Calculated properties

monoclinic Ba₂Ag₂Te₂Se in C2/m | PET-OMat-S (machine-learned potential) | V/N 35.4 A^3/atom
hexagonal NiCo₆Ge in P6̄m2, +0.75% equibiaxial strain in (0001) | vdW-DF2 | V/N 12.1 A^3/atom
monoclinic InCuO in P2₁/m, at 1.5 gigapascals | r2SCAN | V/N 16.5 A^3/atom
trigonal K₂AlF₆ in P3̄m1 | r2SCAN | V/N 13.6 A^3/atom
hexagonal Ti₄ZnSiC₂ in P6̄m2 | r2SCAN | V/N 13.3 A^3/atom
hexagonal Eu₂AgAuAs₂ in P6̄m2 | MACE-MPA-0 (machine-learned potential) | V/N 24.2 A^3/atom
Ti3Sn in Pm-3m | r2SCAN+SOC | V/N 17.9 A^3/atom
rock-salt gallium monotelluride | LAK | V/N 26.8 A^3/atom; vs expt.: GaTe (C2/m): volume = 29.94 Å³/atom (diffraction)